SrIn2O4 [Fd-3m] was studied in r²SCAN+rVV10, where its atomic volume equals 15.0 A^3/atom. In the lab, SrIn2O4 (Pnma) shows a volume of 13.10 Å³/atom (diffraction). IrCuB [Fdd2] was studied in r²SCAN, where its atomic volume equals 11.7 A^3/atom. When it is measured, the volume is 11.74 Å³/atom (diffraction). Ruddlesden-Popper Sr<sub>3</sub>Fe<sub>2</sub>O<sub>6</sub> was studied in r²SCAN+U, where its atomic volume equals 13.8 A^3/atom. Within r²SCAN, ZrTi<sub>3</sub>N [Pm-3m] is found to have an atomic volume of 15.2 A^3/atom. ZnSc2O4 [Fd-3m] was studied in r²SCAN, where its atomic volume equals 11.9 A^3/atom. iron germanide (FeGe) [C2/m] was studied in r²SCAN, where its atomic volume equals 14.2 A^3/atom. When FeGe (P213) is measured, the volume is 12.89 Å³/atom (diffraction). MnVOF<sub>5</sub>·4H<sub>2</sub>O [P2<sub>1</sub>] was studied in r²SCAN+U+rVV10, where its atomic volume equals 9.1 A^3/atom. Within r²SCAN+rVV10, Mg<sub>2</sub>OsH<sub>4</sub> [Cmcm] is found to have an atomic volume of 10.0 A^3/atom. GaTiTaO6 [P42nm] was studied in r²SCAN, where its atomic volume equals 10.7 A^3/atom. TbTl [Pm-3m] was studied in r²SCAN+rVV10, where its atomic volume equals 26.6 A^3/atom. When it is measured, the volume is 26.58 Å³/atom (diffraction). L12 VPt<sub>3</sub> was studied in r²SCAN, where its atomic volume equals 14.8 A^3/atom. Experiment gives it a volume of 14.59 Å³/atom (diffraction). Within r²SCAN, MgPd<sub>4</sub>Au<sub>4</sub> [I4/mmm] is found to have an atomic volume of 16.1 A^3/atom.